* Ag3Cu7 (P4mm): BEEF-vdW (remark: doubtful: it includes the strain energy of another functional's geometry) E_f 0.09 eV/atom
* monoclinic BiSeI (bismuth selenoiodide) (P21/m): r²SCAN+D3(BJ) theoretical smallest direct gap 1.816 eV [measured: BiSeI (Pnma): smallest direct gap 1.39 eV (film, room-temperature photoluminescence peak)]
* rhombohedral Rb3WO3F3 (R3), As(O), 1 in 9: DFT-PBEsol lattice parameter a 6.547 Å, lattice constant c 16.37 Å, average distance from the dopant atom to the nearest neighboring atom 2.466 Å, relative change in mean atomic volume 6.210 %
* tetragonal Fe8Co5Ni3 (P4mm): DFT (r2SCAN) E_f -0.13 eV/atom
* tetragonal LaVO4 (lanthanum vanadate) (I41/a), neutral Vac(La), 48-atom cell, from the pure elements: DFT (r2SCAN) E_form 15.76 eV
* tetragonal ScTi2Ga4(101) surface (I4/mmm), 12.5 Å film: DFT-PBEsol theoretical Eg 0.00 eV
* PrCu9Cd2 (P4/mbm): hybrid DFT (HSE06) N(E) within ~0.4 eV of EF 0.345 states/eV per atom, near-EF spin polarization 3.49 %, largest local magnetic moment (spin contribution) 2.018 μB
* tetragonal TaMo8(110) surface (I4/mmm), 13.3 Å film: hybrid DFT (HSE06) WF 4.54 eV
* orthorhombic K5H4F(100) surface (Immm), 3.9 Å film: PET-MAD-S 1.6 (machine-learned potential) surface formation energy 0.34 J/m2
* hexagonal Cu3Sn(10-10) surface (P63/mmc), 9.5 Å film: DFT (r2SCAN) theoretical Eg 0.00 eV [measured: bulk Cu3Sn (phase not stated): band gap 0 eV (a metal, no gap)]
* H-type lanthanum disilicate (P-1), In(La) (site 1 of 4), 1 in 8: MACE-MPA-0 (machine-learned potential) energy of substitution 6.57 eV
* rhombohedral Sc3Ni8In (R3m): hybrid DFT (HSE06) N(E) within ~0.4 eV of EF 0.552 states/eV per atom
* monoclinic Ga5N2PAs2 (Cm): hybrid DFT (HSE06) theoretical HOMO-LUMO energy gap ΔEHL 0.111 eV
* hexagonal SrGa5(11-20) surface (P6/mmm), 11.4 Å film: hybrid DFT (HSE06) (remark: doubtful) N(E) within ~0.2 eV of EF 0.385 states/eV per atom
* chalcopyrite-type zinc tin phosphide, Si(Sn), 1 in 8: DFT (r2SCAN) energy of substitution -0.29 eV
* monoclinic CuSi2P3 (Cc): M06 theoretical widest band gap in the vicinity of the Fermi level 1.830 eV, theoretical HOMO-LUMO energy gap ΔEHL 1.830 eV